trigonal Mg3PdGa2Al3 [P31m], neutral aluminum-site vacancy, simulation box of 27 atoms by rSCAN → density of states within about 0.4 eV of the Fermi energy 0.355 states/eV per atom
orthorhombic InAlN2 [Pna2_1], (010) surface, slab thickness = 13.3 Å by AM05 (remark: doubtful: it includes the strain energy of another functional's geometry) → surface energy per unit area 1.89 J m⁻²
tetragonal Ca2IrInN [P4/mmm], substitutional oxygen on the nitrogen site, substitution level 1/6 by MS-B86bl → density of states within about 0.4 eV of the Fermi energy 0.420 states/eV per atom
cubic U3ReO12 [Im-3m] by PBEsol → shear modulus (VRH average) 59.53 GPa, VRH-averaged elastic modulus E 159.2 GPa, max. Γ phonon freq. (computed cell) 725.8 cm^-1, largest on-site spin moment 0.154 μ_B, VRH Poisson's ratio 0.337, aggregate compressional wave velocity V_P 5.957 km/s
tetragonal Ta2NbRh2Co7 [P4mm], neutral niobium-site vacancy, simulation box of 48 atoms by r²SCAN → average outward breathing displacement of the defect's nearest neighbours -0.058 Å, displacement d_max of the most displaced host atom 0.127 Å
FeMn5Pt4 [Amm2] by r²SCAN → magnetization M 2.40 μB/atom
tetragonal HfO2, (100) surface, slab thickness = 5.3 Å by optB88-vdW (remark: doubtful: it includes the strain energy of another functional's geometry) → surface energy per unit area 2.15 J m⁻²
monoclinic IrInO4 [P2_1/c] by r²SCAN → average volume per atom 11.7 A^3/atom
triclinic Au5Ag4Zn4 [P-1], neutral interstitial gold, simulation box of 26 atoms by r²SCAN (remark: doubtful: the cell, or its vacuum, may be too small for this result) → displacement d_max of the most displaced host atom 0.823 Å
D019 Ti3In [P63/mmc] by PBEsol+DMFT → maximum long-time d-shell magnetic moment in the paramagnetic phase 0.242 μ_B, maximum instantaneous local moment of a d shell 1.693 μ_B, mass enhancement m*/m 1.304
hexagonal In [P6_3/m] by PET-OMat-S (machine-learned potential) → average volume per atom 29.4 A^3/atom; vs expt.: In (I4/mmm): volume 26.02 Å³/atom (diffraction)
cubic RbCdF3 [Pm-3m], In substituting for Cd, 1 in 7 by vdW-DF3-opt2 (remark: doubtful: it includes the strain energy of another functional's geometry) → substitutional energy 0.29 eV
cubic SrCaSi [F-43m], neutral silicon-site vacancy, simulation box of 24 atoms by PBEsol (remark: doubtful) → total magnetic moment per cell 0.500 μ_B, largest on-site spin moment 0.013 μ_B
orthorhombic Pt3Au [Pmmm], (110) surface, slab thickness = 6.9 Å by r2SCAN+SOC (remark: doubtful) → density of states within about 0.2 eV of the Fermi energy 1.345 states/eV per atom
rhombohedral Pd3Te8 [R-3], substitutional platinum on the palladium site, substitution level 1/9 by PBEsol → density of states within about 0.4 eV of the Fermi energy 0.509 states/eV per atom
hexagonal YCu3Ga2 [P6/mmm], substitutional aluminum on the gallium site, substitution level 1/12 by PBEsol → substitutional energy -0.06 eV